First-principles data

crystal	symmetry	measured	theory	remark	result
spinel CdCr₂Se₄	Fd3̄m, No. 227	-	B3LYP	-	spin moment at the Cr site 3.03 Bohr magnetons
Cr₂GeC MAX phase	-	-	MS2	-	spin moment at the Cr site 1.94 Bohr magnetons
monoclinic CrCl₃	-	CrCl3 (R-3): ordered moment 2.86 μB (single crystal, for Cr, 5.5 K, single-crystal neutron diffraction)	revPBE	it relaxed far from the starting structure	spin moment at the Cr site 2.71 Bohr magnetons
HgCr₂S₄	Fd3̄m, No. 227	ordered moment 2.71 μB (for Cr, 4.2 K)	rev-vdW-DF2	-	spin moment at the Cr site 2.70 Bohr magnetons
Cr₂GaC	P6₃/mmc, No. 194	-	SCAN	-	spin moment at the Cr site 1.81 Bohr magnetons
Cr3Ir	Pm-3n	-	vdW-DF-cx	-	spin moment at the Cr site 0.69 Bohr magnetons
TlCr₅Se₈	C2/m, No. 12	-	LAK	-	spin moment at the Cr site 2.99 Bohr magnetons
B20 CrSi	-	-	revTPSS	-	spin moment at the Cr site 0.54 Bohr magnetons
CaTi2O4-type MgCr₂O₄	-	MgCr2O4 (I41/amd): ordered moment 2.08 μB (for Cr, neutron diffraction)	r2SCAN0	-	spin moment at the Cr site 2.42 Bohr magnetons
Ba₃Cr₂O₈	R3̄m, No. 166	-	r2SCAN+rVV10	-	spin moment at the Cr site 0.74 Bohr magnetons
K₃Cr₂P₃S₁₂	P2₁/c, No. 14	-	PBE+U	it relaxed far from the starting structure	spin moment at the Cr site 2.91 Bohr magnetons
CrCl₂	Pnnm, No. 58	ordered moment 3.68 μB (for Cr, 4.2 K)	r2SCAN0	-	spin moment at the Cr site 3.48 Bohr magnetons
thiospinel ZnCr₂S₄	-	-	RPBE	-	spin moment at the Cr site 2.69 Bohr magnetons
Sr₃Cr₂O₈	R3̄m, No. 166	-	DFT (PBE)	-	spin moment at the Cr site 0.72 Bohr magnetons
Cr₅Si₃	I4/mcm, No. 140	-	rVV10	-	spin moment at the Cr site 0.00 Bohr magnetons; spin moment at the Si site 0.00 Bohr magnetons
CrSb₂	Pnnm, No. 58	ordered moment 1.9 μB (orthorhombic marcasite, for Cr, neutron diffraction)	HSEsol	-	spin moment at the Cr site 3.33 Bohr magnetons